At the OFR2 level, the neutral Au vacancy (VAu) (site 2 of 3) in Sr$_2$Au$_4$AgSn$_3$ in P-4m2 (30-atom cell) shows a density of electronic states g(E) within roughly 0.4 eV on either side of the Fermi level of 0.414 states/eV per atom.

At the r²SCAN level, the neutral Eu vacancy (VEu) (site 1 of 2) in EuGaGe in P6$_3$/mmc (36-atom cell, from the pure elements) shows an energy of formation of 3.11 eV.

According to PET-OMAD-S (machine-learned potential), the TiTa$_2$Ge$_6$(001) surface in C222 (13.5 Å film) has a surface energy σ of 1.83 J/m².

According to PET-MAD-S 1.6 (machine-learned potential), Ti$_4$SiGeW$_2$C$_8$ in Cm has a Voigt–Reuss–Hill shear modulus of 83.73 GPa, a VRH Young's modulus of 216.2 GPa, a largest normal-mode wavenumber at the simulation cell's Brillouin-zone center of 766.2 cm⁻¹, a mixing energy relative to Ti$_2$SiWC$_4$ and Ti$_2$GeWC$_4$ in the P3m1 structure of -0.104 meV per atom, a Poisson's ratio (Hill) of 0.291 and a polycrystalline P-wave velocity of 6.750 km/s.

According to r²SCAN, Pd$_3$PtSi$_4$ in Pm has a mass per unit volume of 8.758 g/cm3, a mean NN distance of 2.429 Å, a unit-cell parameter a of 5.569 Å, a b-axis lattice constant of 3.515 Å, a cell parameter along the c axis of 6.070 Å and a conventional unit-cell parameter β of 90.03 degrees.

At the PBEsol level, orthorhombic AIS shows a volume of 23.9 Å3/atom. As measured, AgInS2 (Pna21) has a volume of 24.22 Å³/atom (diffraction).

At the HSE06 level, CdZnTe$_2$ in P1 shows a theoretical widest gap in the density of states around E$_F$ of 1.802 eV and a theoretical gap between the highest occupied and lowest unoccupied levels of 1.802 eV.

According to AM05, the (10-11) surface of Ru2Co5 in R-3m (11.0 Å film) has a magnetic moment per atom of 1.17 Bohr magnetons per atom.

At the PBEsol level, the neutral B interstitial ($\mathrm{B_{i}}$) in NaBa$_3$N in P6$_3$/mmc (30-atom cell) shows a density of electronic states g(E) within roughly 0.4 eV on either side of the Fermi level of 0.833 states/eV per atom.

According to PET-MAD-S 1.6 (machine-learned potential), Fr$_4$Mg$_2$Se$_3$S in Cm has a ΔH$_f$ of -1.40 eV per atom.

According to rVV10, a nanosheet of Mo$_2$SSe$_2$Te in C2/m (2 layers) has an energy of cleavage of 0.47 J/m².

According to HSE06, the La$_4$Pd$_2$Ag$_5$(001) surface in P2/m (8.9 Å film) has a vacuum work function of 3.66 eV.